The (20-3) surface of monoclinic Y2Co2Si2C in No. 12 was studied in r2SCAN meta-GGA, where its E_vac − EF equals 3.16 eV.
The (01-13) surface of trigonal LaMg6Ge2 in No. 164 was studied in r2SCAN meta-GGA (remark: on (01−13), next to Ge, La and Mg), where its energy of dissociatively adsorbed H2 with adjacent fragments, using the r²SCAN functional equals 0.21 eV.
hexagonal Ta2Mn3Si in No. 194 was studied in r2SCAN meta-GGA, where its formation energy from the elements equals -0.34 eV/atom.
Within a Pourbaix diagram (r2SCAN, with tabulated energies of ions and oxides), L10 FeNi in P4/mmm (pH: 0) is found to have an energy above the Pourbaix hull at pH = 0 and E = 0 V of 0.96 eV/atom, a dissolved plus gaseous atom fraction on an O- and H-free basis (pH = 0, E = 0 V) of 100 % and a Pilling–Bedworth ratio for the O-containing solids formed at pH 0 and 0 V of 0.0.
Within r2SCAN+rVV10, the (101) surface of monoclinic C6Te2F12 in No. 14 is found to have a surface energy γ of 0.14 J/m^2.
Within r2SCAN+rVV10, defect chalcopyrite CdAl2Se4 is found to have a K0 of 41 GPa. As measured, it has a bulk modulus of 52.1 GPa (tetragonal, chalcopyrite type, 80 K, Birch-Murnaghan fit).
Within r2SCAN+rVV10, cubic KBaTa2O6 in No. 225 is found to have a K0 of 208 GPa.
The (21-30) surface of hexagonal LuRu3B2 in No. 191 was studied in r2SCAN meta-GGA, where its surface energy γ equals 2.36 J/m^2.
BaSr2MgSi2O8 in P-3m1 was studied in r2SCAN+rVV10, where its volume equals 12.9 Å³/atom.
orthorhombic VOBr in No. 59 was studied in HSE06 hybrid DFT, where its theoretical band gap equals 2.80 eV.
Within band alignment in G0W0 (on r2SCAN's bands), the (010) surface of monoclinic Ga2TeSe2 in No. 9 is found to have a quasiparticle ionisation energy (IE) from G_0W_0 of 5.75 eV and an E_vac − E_CBM (G0W0, most stable face) of 4.17 eV.
spinel CuRh2S4 was studied in r2SCAN+rVV10, where its K0 equals 126 GPa.
hexagonal Hf2NiAl3 in No. 194 was studied in r2SCAN meta-GGA, where its spin polarization of the current (negative for minority spin) equals -8 %, its minimum plasma energy ħω_p over all directions equals 2.56 eV, its maximum directional plasma frequency ωp,max equals 4.15 eV, its resistivity–mean free path product equals 16.4 10⁻¹⁶ Ω m², its best-axis ρλ product equals 10.0 10⁻¹⁶ Ω m² and its resistivity–mean free path product along the least favorable axis equals 24.2 10⁻¹⁶ Ω m².
Within r2SCAN meta-GGA, interstitial C in Hf2Se in P63/mmc is found to have a C binding energy (one added atom) of 1.99 eV, a relaxation volume Ω_rel of an interstitial carbon atom of 3.7 Å^3 and a Δμ_tot of the cell upon incorporation of a single C atom of 0.00 μB.
Within r2SCAN meta-GGA, cubic Co6AlGe in No. 225 is found to have a mass per unit volume of 8.12 g/cm³, an energy relative to competing phases of 114 meV atom⁻¹, an E_coh of 4.53 eV/atom and a DOS(EF) of 0.60 per eV per atom.
PbFCl-type CaBrF in P4/nmm was studied in r2SCAN meta-GGA, where its formation energy from the elements equals -3.30 eV/atom.
monoclinic Ni3Sn4 in No. 12 was studied in GGA-PBEsol, where its shear modulus G equals 55 GPa and its tensile modulus equals 143 GPa. In experiments on it, the shear modulus is 50 GPa (293 K, from Young's modulus and Poisson's ratio measured in compression) and the Young's modulus is 133.3 GPa (monoclinic).
Within G0W0 with spin-orbit coupling, monoclinic RbAuS3 in No. 15 is found to have a theoretical band gap of 3.30 eV.
The Be_{i} defect in c-Zr3N4 in No. 220 was studied in r2SCAN meta-GGA, where its relaxation volume Ω_rel of an interstitial beryllium atom equals 16.3 Å^3 and its Δμ_tot of the cell upon incorporation of a single Be atom equals 0.00 μB.
Within r2SCAN meta-GGA, Cu3AsSe3S in Cm is found to have a mass per unit volume of 5.40 g/cm³, an energy relative to competing phases of 13 meV atom⁻¹, an E_coh of 3.35 eV/atom and a DOS(EF) of 0.20 per eV per atom.
tetragonal ErVO4 in No. 141 was studied in r2SCAN meta-GGA, where its mass per unit volume equals 6.03 g/cm³ and its energy relative to competing phases equals -158 meV atom⁻¹.
The (001) surface of orthorhombic Ta3Mo in No. 71 was studied in r2SCAN meta-GGA, where its surface energy γ equals 2.82 J/m^2.
Within r2SCAN meta-GGA, tetragonal LaNbSi in No. 129 (NSP calculation) is found to have a formation energy from the elements of -0.59 eV/atom.
monoclinic RbNbOI4 in No. 5 was studied in r2SCAN meta-GGA, where its formation energy from the elements equals -1.35 eV/atom.
The H_{i} defect in tetragonal Ge3Si in No. 115 was studied in r2SCAN, against HSE06's band edges, where its donor energy level below the bottom of the conduction band equals 0.55 eV, its ionisation energy of the defect's deepest level with respect to the closer band edge equals 0.36 eV, its energy of the defect's acceptor level (E_VBM = 0) equals 0.36 eV and its formation energy of interstitial H⁺ with the Fermi level at the valence band maximum equals 1.81 eV.
Within r2SCAN+rVV10, the (100) surface of Sc in Fm-3m is found to have an E_vac − EF of 3.29 eV. Measurements on Sc (hcp, P63/mmc) find a work function of 3.5 eV.
Within r2SCAN meta-GGA, Ca3Pt2Al in Fd-3m is found to have a volume of 22.2 Å³/atom.
Within HSE06 hybrid DFT, Sc3MoO6 in R-3 is found to have a theoretical band gap of 3.02 eV.
Within r2SCAN meta-GGA, triclinic Zn15Hf16WO48 in No. 1 is found to have a net spin moment of 0.03 μB per atom.
The (100) surface of CdZnSe2 in I-42d was studied in r2SCAN meta-GGA, where its surface energy γ equals 0.52 J/m^2.
Within r2SCAN meta-GGA, the (110) surface of tetragonal NiMn2N2 in No. 139 (remark: on (110), O next to Mn, H to Mn and N) is found to have a kinetic barrier to dissociation of surface-bound H2O with the r2SCAN meta-GGA of 0.50 eV and a r2SCAN transition-state energy for H2O dissociation of -0.065 eV.
Within r2SCANh, tetragonal Be15CdSi16As32 in No. 82 is found to have a mass per unit volume of 4.20 g/cm³ and an energy relative to competing phases of 10 meV atom⁻¹.